Q: What does r²SCAN give for a 2D sheet of TaAsBr (remark: doubtful)?
A: The work function is 4.0 eV.

Task: estimate the GGA-PBEsol result for CsRbTl2BrCl5 (space group Imm2).
Answer: calculated band gap 0.6 eV

Task: estimate the PBE+D3(BJ) result for phosphorus substituting for sulfur (PS) (site 3 of 4) in ZnCu₅S₄Te₂ (space group P3m1) (doped with 25% phosphorus) (remark: doubtful).
Answer: lattice constant c 18.64 Å

Q: What does PBE+D3(BJ) give for a 2D sheet of Mo₂TaS₅Se (space group Cm) (2 monolayers)?
A: The cleavage energy is 0.6 J/m².

Task: estimate the GGA-PBEsol result for a neutral tantalum-site vacancy (VTa) (site 1 of 2) in Ta₂AgLiO₆ (space group R3) (40-atom cell, chemical potentials of the pure elements).
Answer: defect formation energy 12.8 eV

Q: What does PET-OMat-S (machine-learned potential) give for Na₂KN₉ (space group C2/m)?
A: The transverse speed of sound in a polycrystal is 2.212 km/s and the elastic Debye temperature is 287.3 K.

Task: estimate the LDA result for Ga₃InSbP₃ (space group R3m).
Answer: volume 23 Å³ per atom

Task: estimate the LDA result for PtMn₃ (space group P6₃/mmc).
Answer: density of states at the Fermi level 0.484 states/eV per atom

Q: What does RPBE give for Sn₄Pd₄TiZr₃ (space group P4̄3m) (remark: doubtful: it includes the strain energy of another functional's geometry)?
A: The energy of mixing from TiPdSn and ZrPdSn in the F-43m structure is 7.382 meV/atom.

Task: estimate the PBE+SOC result for FeB-type HfSi(001) (5.2 Å thick film).
Answer: work function 4.2 eV

Q: What does GGA-PBEsol give for NiAl2 (space group I4/mmm)?
A: The density of states within about 0.4 eV of the Fermi level is 0.284 states/eV per atom.

Task: estimate the PET-OMAD-S (machine-learned potential) result for Ta3Nb3PN5 (space group C2).
Answer: bulk modulus 285 GPa

In experiments on AlGdO3 (Pnma), the ordered moment is 6.1 μB (for Gd, below 0.83 of the Néel temperature, neutron diffraction).
Task: estimate the GGA-PBE result for AlGdO₃ (space group R3̄c).
Answer: largest spin moment on one atom 6.779 μB

Task: estimate the GGA-PBE result for a neutral carbon-site vacancy (VC) in Hf₄CN₃ (space group Pm3̄m) (supercell of 32 atoms).
Answer: density of states within about 0.4 eV of the Fermi level 0.320 states/eV per atom

Task: estimate the GGA-PBEsol result for Pt₅Pd₃ (space group I4/mmm).
Answer: density 18.17 g/cm³, mean distance to the nearest neighbour 2.754 Å, lattice constant a 5.509 Å, lattice constant c 7.798 Å, mean distance from Pt to its 12 nearest neighbours 2.755 Å and mean distance from Pd to its 12 nearest neighbours 2.755 Å

Q: What does RPBE give for Ga₂NAs(112̄0) (space group P3m1) (3.6 Å thick film)?
A: The electron affinity is 3.1 eV.

Task: estimate the GGA-PBEsol result for Ga₂S₂Se(010) (space group Cc) (6.6 Å thick film).
Answer: electron affinity 4.0 eV

Task: estimate the r²SCAN result for Ag2ZnSiSO3 (space group Pc).
Answer: volume 15 Å³ per atom

Task: estimate the GGA-PBEsol result for the (010) surface of GeSi2C2Sn (space group Cm) (3.4 Å film).
Answer: surface energy 0.9 J/m²

As measured, bulk GeO2 (rutile, P42/mnm) has a band gap of 4.68 eV (10 K, optical absorption).
Q: What does PBE+D3(BJ) give for alpha-PbO2-type GeO₂(100) (space group Pbcn) (8.6 Å thick film)?
A: The calculated smallest direct gap is 1.992 eV.

Q: What does r²SCAN give for GaInPAs(112̄0) (space group R3m) (8.1 Å thick film)?
A: The electron affinity is 3.9 eV.

Task: estimate the optB88-vdW result for PdTiGe(101̄0) (space group P6̄2m) (13.2 Å thick film).
Answer: work function 4.4 eV

Q: What does r²SCAN give for a neutral Te vacancy (next to 3 Pb and 3 Sn) in PbCdSnTe3 (space group P3m1) (24-atom cell, from the pure elements) (remark: doubtful)?
A: The defect formation energy is 2.1 eV.

Q: What does PBE+D3 give for a neutral Ge vacancy (next to 4 Sn) in SnGe (space group P21/m) (24-atom cell, Sn-rich) (remark: doubtful: it includes the strain energy of another functional's geometry)?
A: The defect formation energy is 1.3 eV.

Q: What does PBE0+D3(BJ) give for ordered Si₀.₅Ge₂.₅N₄ (space group Pm)?
A: The calculated widest gap near the Fermi level is 4.790 eV and the calculated gap between filled and empty levels is 4.790 eV.

Q: What does HSE03 give for tin substituting for antimony (SnSb) in ZnLiSb (space group F4̄3m) (substitution level 1/8)?
A: The calculated widest gap near the Fermi level is 0.991 eV and the calculated gap between filled and empty levels is 0.000 eV.

Q: What does WC give for half-Heusler ScPdSb (space group F-43m) (remark: doubtful: it includes the strain energy of another functional's geometry)?
A: The energy of formation is -1.1 eV per atom.

Q: What does MACE-MPA-0 (machine-learned potential) give for AgAuCd2Sb2 (space group R3m)?
A: The bulk modulus is 63 GPa.

Q: What does PET-OMat-S+D3(BJ) (machine-learned potential) give for ZnCd₃Se₂Te₂ (space group P3m1)?
A: The volume is 30 Å³ per atom.

Q: What does PBE+D3(BJ) give for a 2D sheet of VHfSe₄ (space group P2/m) (2 monolayers)?
A: The work function is 5.4 eV.

Experiment gives Sc2O3 (cubic, Ia-3) a density of 3.905 g/cm³.
Task: estimate the GGA-PBEsol result for Sc₂O₃ (space group R3̄c).
Answer: lattice constant a 5.312 Å, lattice constant c 14.13 Å, density 3.980 g/cm³, mean distance to the nearest neighbour 2.056 Å and mean distance from Sc to its 6 nearest neighbours 2.119 Å

Experimentally, SiO2 (Cc) has a volume of 14.65 Å³/atom (diffraction).
Task: estimate the non-SCC DFTB (tight binding) result for SiO₂ (space group Cc).
Answer: volume 14 Å³ per atom